Simulation summary

In the lab, unstrained Ir (Fm-3m) shows a volume of 14.15 Å³/atom (diffraction). We ran MEAM (force field) on iridium (uniaxial strain ε = -0.8% along [110]) and found that its cell volume per atom is 14.1 Å3/atom.
When PtHfSSe₃ (P3m1) ((0001) in-plane biaxial strain of +4.5%, no out-of-plane cell relaxation) is calculated with rVV10 (remark: without LO-TO splitting), the top zone-centre optical mode is 256 cm-1.
We ran DFT (PBEsol) on intermetallic V₄FeMo₃ (Fmmm) and found that its cell volume per atom is 13.4 Å3/atom.
We ran DFT (r2SCAN) on ordered Hf₀.₇₅Ti₀.₂₅N (P4/mmm) and found that its resistivity ρ at 300 K is 25.9 μΩ-cm.